Simulation summary

r²SCAN gives Hf<sub>3</sub>ScN<sub>4</sub> (No. 221) a N(E) within ~0.2 eV of E<sub>F</sub> of 0.249 states/eV per atom.
rigid-ion Morse (force field) gives MgNiTi<sub>2</sub>O<sub>6</sub> (No. 146) (under biaxial strain of +1% in the (0001) plane) a cell volume per atom of 10.6 Å³/atom.
PET-OMAD-S (machine-learned potential) gives In<sub>6</sub>Al<sub>2</sub>P<sub>7</sub>As (No. 156) a bulk elastic modulus of 66 GPa.
GGA-PBE gives Ba<sub>2</sub>TiPbO<sub>6</sub> (No. 123) (pressure: 10 GPa) a lattice constant a of 4.102 angstrom, a c of 8.150 angstrom, a volumetric mass density of 7.578 g/cm³, an average nearest-neighbor distance of 2.158 angstrom, a minimum first-shell coordination distance d<sub>min</sub> of O of 1.897 angstrom and a longest O bond length in the first coordination shell of 2.051 angstrom.
GGA-PBE predicts that Ti<sub>3</sub>Nb<sub>2</sub>N<sub>5</sub> (No. 166) has a lattice constant a of 3.041 angstrom, a c of 37.76 angstrom, a volumetric mass density of 6.582 g/cm³, an average nearest-neighbor distance of 2.149 angstrom, a minimum first-shell coordination distance d<sub>min</sub> of Nb of 2.199 angstrom and a longest Nb bond length in the first coordination shell of 2.209 angstrom.
GGA-PBEsol predicts that TiSi<sub>6</sub>C<sub>7</sub> (No. 160) (uniaxial strain ε = -0.75% along [0001]) has a cell volume per atom of 10.6 Å³/atom.
Measurements on MgO (Fm-3m) find a Poisson's ratio of 0.18 (298 K), a longitudinal speed of sound of 9.68 km/s (periclase, 298 K, isotropic average from elastic moduli), a transverse speed of sound of 5.997 km/s (periclase, polycrystal, 298 K, ultrasonic interferometry) and a Debye temperature of 950 K (calorimetric, from low-temperature heat capacity). GGA-PBE gives MgO (Fm-3m) a Poisson's ratio (Hill) of 0.178, a longitudinal sound speed in the polycrystalline material of 9.432 km/s, an isotropic aggregate V<sub>S</sub> of 5.905 km/s and a θ<sub>D</sub> from the mean sound velocity of 904.0 K.
GGA-PBE predicts that TiGe<sub>2</sub> (No. 71) (lattice fixed to that of TiSi<sub>2</sub>) has a N(E<sub>F</sub>) of 0.477 states/eV per atom and a mean magnitude of the group velocity on the Fermi surface of 6.348 10⁵ m/s.
r²SCAN gives VIrSi<sub>2</sub> (No. 26) (under biaxial strain of -1% in the (001) plane) a N(E) within ~0.2 eV of E<sub>F</sub> of 0.420 states/eV per atom, a strain-induced change in total energy of 2.749 meV per atom and an average in-plane stress (tensile positive) of -3.106 GPa.
As measured, unstrained NiF2 (P42/mnm) has a density of 4.7 g/cm³ (298 K). As measured, unstrained NiF2 (rutile, P42/mnm) has a = 4.65, c = 3.083 Å. GGA-PBEsol predicts that rutile-type NiF<sub>2</sub> (under biaxial strain of -1.6% in the (001) plane) has a lattice constant a of 4.560 angstrom, a c of 3.085 angstrom, a volumetric mass density of 5.006 g/cm³, an average nearest-neighbor distance of 1.959 angstrom, a minimum first-shell coordination distance d<sub>min</sub> of F of 1.959 angstrom and a longest F bond length in the first coordination shell of 1.995 angstrom.
GGA-PBE gives Na<sub>2</sub>TaNbO<sub>6</sub> (No. 8) a heat of formation of -2.59 eV per atom.
GGA-PBE predicts that a 2D sheet of HfZrSe<sub>4</sub> (isotropic in-plane strain of +0.8%) has a strain-induced change in total energy of 1.130 meV per atom and an average in-plane stress (tensile positive) of 0.620 N/m.
r2SCAN+rVV10 predicts that CdInGaS4 (P222) (remark: doubtful) has a directional harmonic mean hole mass ⟨1/m<sub>h</sub>*⟩⁻¹ of 0.505 m0.
GFN1-xTB (tight binding) gives InAl<sub>4</sub>P<sub>2</sub>As<sub>3</sub> (No. 160) a cell volume per atom of 22.4 Å³/atom.
Experimentally, unstrained CuSe (P63/mmc) has a volume of 19.31 Å³/atom (diffraction). PBE+D3(BJ) predicts that CuSe (P4/nmm) (-0.75% uniaxial strain along [100]) has a cell volume per atom of 18.0 Å³/atom.
Measurements on InBi (P4/nmm) find a volume of 29.88 Å³/atom (diffraction). GGA-PBEsol gives InBi (No. 221) a cell volume per atom of 28.0 Å³/atom.
PET-OMat-S (machine-learned potential) predicts that AlBN<sub>2</sub> (No. 8) (under biaxial strain of -1% in the (001) plane) has a cell volume per atom of 8.7 Å³/atom.
RPBE gives CoAlCu2 (P4mm) (remark: doubtful: it includes the strain energy of another functional's geometry) a heat of formation of -0.08 eV per atom.
GGA-PBEsol predicts that Zr10Al3P3 (P-62m) (remark: doubtful: it includes the strain energy of another functional's geometry) has a heat of formation of -0.80 eV per atom.
When AgCrSe2 (R3m) is measured, the saturation moment per atom is 0.7 μB (hexagonal delafossite-type, polar R3m, single crystal, in a saturating field, pulsed-field magnetization). GGA-PBEsol predicts that AgCrSe<sub>2</sub> (No. 160) has a magnetization M of 0.75 μB/atom.
PET-OMat-S (machine-learned potential) predicts that YAl<sub>3</sub>O<sub>6</sub> (No. 146) has a cell volume per atom of 9.9 Å³/atom.
When TaGeSi (phase not stated) is measured, the band gap is 0 eV (metallic, no gap). GGA-PBE gives TaGeSi (No. 153) a calculated bandgap of 0.00 eV.
GGA-PBEsol predicts that Be<sub>2</sub>Ru (No. 194) has a volumetric mass density of 7.042 g/cm³, an average nearest-neighbor distance of 2.252 angstrom, a lattice constant a of 4.309 angstrom, a c of 6.987 angstrom and a mean bond length between the Ru site and its 16 nearest neighbours of 2.547 angstrom.
GGA-PBE predicts that Cd<sub>2</sub>Bi (No. 187) has a N(E) within ~0.2 eV of E<sub>F</sub> of 0.470 states/eV per atom, a mean magnitude of the group velocity on the Fermi surface of 9.348 10⁵ m/s and a ΔE relative to P6/mmm of -0.83 meV per atom.
GGA-PBE predicts that Pd2Ni2GeSi3 (Pm) (-1.2% biaxial strain in the (010) plane) has a cell volume per atom of 14.0 Å³/atom.
Experiment gives SiO2 (P3221) a band gap of 8.6 eV (XPS valence edge plus core-level electron energy loss onset). r²SCAN predicts that α-quartz SiO2 (P3221) has a calculated bandgap of 6.60 eV.
GGA-PBE gives Ge3Si (P-4m2) (+1.5% uniaxial strain along [100]) a c of 5.653 angstrom, a volumetric mass density of 4.402 g/cm³, an average nearest-neighbor distance of 2.457 angstrom, a minimum first-shell coordination distance d<sub>min</sub> of Ge of 2.443 angstrom, a longest Ge bond length in the first coordination shell of 2.497 angstrom and a mean ε<sub>trans</sub> of -0.281 %.
rev-vdW-DF2 predicts that W<sub>2</sub>Mo<sub>2</sub>Se<sub>3</sub>Te<sub>5</sub> (No. 156) (+3.38% shear, axes [1-100] and [0001]) has an average nearest-neighbor distance of 2.642 angstrom, a minimum first-shell coordination distance d<sub>min</sub> of Te of 2.718 angstrom and a longest Te bond length in the first coordination shell of 2.734 angstrom.
GGA-PBE gives Lu<sub>9</sub>V<sub>10</sub>Ge<sub>10</sub> (No. 71) a lattice constant a of 5.623 angstrom, a lattice parameter b of 13.47 angstrom and a c of 13.98 angstrom.
As measured, Ni2Si (Pnma) has a formation enthalpy of -33.5 kcal/mol (298 K, listed as formation energy). GGA-PBEsol gives theta-Ni<sub>2</sub>Si (No. 194) a heat of formation of -0.57 eV per atom.
optB88-vdW predicts that Cu<sub>4</sub>TiS<sub>4</sub> (No. 121) has an electron effective mass m* of 0.80 m0.
SevenNet-l3i5 (machine-learned potential) predicts that FeCoNi<sub>2</sub> (No. 166) has a cell volume per atom of 10.9 Å³/atom.